{"formula": "SnTiSe (11-20) surface", "sg": "P3m1, No. 156", "case": "5.0 Å thin film", "xc": "r²SCAN", "calculated energy band gap [eV]": 0.0}
{"formula": "ZnMgO2 (11-20) surface", "sg": "P3m1, No. 156", "case": "4.9 Å thin film", "xc": "HSE06@PBE", "calculated energy band gap [eV]": 3.9, "expt.": "Mg0.5Zn0.5O (alloy): band gap = 4.5 eV (film)"}
{"formula": "LiScS2", "sg": "P-6m2", "xc": "HSE03", "calculated energy band gap [eV]": 1.8}
{"formula": "Ge3Si (11-20) surface", "sg": "R3m, No. 160", "case": "9.8 Å film with H-terminated surfaces", "xc": "r²SCAN", "calculated energy band gap [eV]": 1.3}
{"formula": "claudetite (As2O3)", "sg": "P21/c", "case": "sheet, 2 layers", "xc": "PBE+D3", "calculated energy band gap [eV]": 3.9, "expt.": "bulk As2O3 (monoclinic, P21/c): band gap = 4.0 eV"}
{"formula": "CoMnS2 (10-10) surface", "sg": "P-3m1, No. 164", "case": "5.7 Å thin film", "xc": "PBEsol", "calculated energy band gap [eV]": 0.0}
{"formula": "PbMgSeTe (11-20) surface", "sg": "R3m, No. 160", "case": "4.3 Å thin film", "xc": "r²SCAN", "calculated energy band gap [eV]": 2.3}
{"formula": "GaAgNBr (11-20) surface", "sg": "R3m, No. 160", "case": "6.7 Å thin film", "xc": "PBE+D3", "calculated energy band gap [eV]": 0.9}
{"formula": "Al8AsP3Sb4", "sg": "R3m, No. 160", "xc": "PBEsol", "calculated energy band gap [eV]": 0.3}
{"formula": "Ga2AlPAs2", "sg": "Imm2", "case": "(010) surface, 4.0 Å film", "xc": "HSE06@PBE", "calculated energy band gap [eV]": 2.5}
{"formula": "Ga4Ti2Y (101) surface", "sg": "I4/mmm, No. 139", "case": "12.5 Å thin film", "xc": "LDA", "calculated energy band gap [eV]": 0.0}
{"formula": "PdPtS4", "sg": "P2/m, No. 10", "case": "two-dimensional structure, 2L", "xc": "LDA", "remark": "doubtful: the gap is so narrow that the bands may be crossed or inverted", "calculated energy band gap [eV]": 0.1}
{"formula": "Hf2CN (11-20) surface", "sg": "R-3m, No. 166", "case": "6.4 Å thin film", "xc": "PBEsol", "calculated energy band gap [eV]": 0.0}
{"formula": "Mn3MgCaO8", "sg": "Cm, No. 8", "xc": "TPSS", "calculated energy band gap [eV]": 1.2}
{"formula": "In3AlP4", "sg": "P3m1", "case": "(11-20) surface, 8.1 Å film", "xc": "HSE06@PBE", "calculated energy band gap [eV]": 2.4, "expt.": "In3AlP4 (alloy, P63mc): band gap = 2.05 eV (nanostructure, 300 K, cathodoluminescence)"}
{"formula": "TaNbAs2O10", "sg": "P4mm", "xc": "r2SCANh", "calculated energy band gap [eV]": 4.7}